barium chromium sulfide (BaCrS3) (Pnma) / r2SCAN / Fermi-level DOS projected onto Ba 5d orbitals (per eV per Ba atom) 0.037 / Fermi-level DOS projected onto Cr 3d orbitals (per eV per Cr atom) 0.41 / Fermi-level DOS projected onto S 3p orbitals (per eV per S atom) 0.33
C2H7GdO8S (P-1) / r²SCAN+rVV10 / atomic volume 9 Å^3/atom [expt.: volume = 9.39 Å³/atom (293 K, diffraction)]
CaHgPb (P63/mmc) / r2SCAN / closest Hg–Pb contact distance 2.87 Å / closest Ca–Pb contact distance 3.50 Å
intermetallic CaLaInSn (Pmmm) / r2SCAN / principal EFG component Vzz at the Ca site -0.44 ×10²¹ V/m² / (Vxx − Vyy)/Vzz at the Ca site 0.54 / magnitude of the Ca quadrupole coupling constant 0.436 MHz / highest Ca NQR frequency 0.091 MHz / principal EFG component Vzz at the La site -7.34 ×10²¹ V/m² / (Vxx − Vyy)/Vzz at the La site 0.19
Ni3GeSe2S2 (C2) / r2SCAN / principal EFG component Vzz at the Ge site -0.53 ×10²¹ V/m² / (Vxx − Vyy)/Vzz at the Ge site 0.11 / magnitude of the Ge quadrupole coupling constant 2.52 MHz / highest Ge NQR frequency 0.419 MHz / principal EFG component Vzz at the Se site 24.7 ×10²¹ V/m² / (Vxx − Vyy)/Vzz at the Se site 0.03
intermetallic Nb5Pt4Zn (P4/mmm) / r2SCAN / ε″ (interband, 3 eV) 18 / ε″ (interband, 5 eV) 12
Rb2Cr(SO4)2·6H2O (P21/c) / r²SCAN+U / opposite-spin valence band edge below the VBM 3.24 eV / width of the fully spin-polarized energy window above the CBM 0.27 eV
K4U3Si4O17 (C2/m) / r²SCAN+U / largest on-site spin moment (sphere-integrated) 1.65 μB
intermetallic Cr5Rh (P4/mmm) / r2SCAN / perceptual lightness L* 79 / redness (a*) -1 / colour coordinate b* 2 / C*ab 2
intermetallic MnRh2Cu (P4/mmm) / r2SCAN / C11 268 GPa / C12 128 GPa / C13 171 GPa / C33 221 GPa / C44 130 GPa / C66 99.5 GPa
sodium vanadium oxide (NaV2O5) (Pmn21) / HSE06 / theoretical band gap 2.1 eV [expt.: NaV2O5 (Pmmn): optical gap = 0.9 eV (single crystal, 300 K, ellipsometry)]
C12H18N4Se2 (C2/c) / r²SCAN+rVV10 / ΔEf -0.1 eV/atom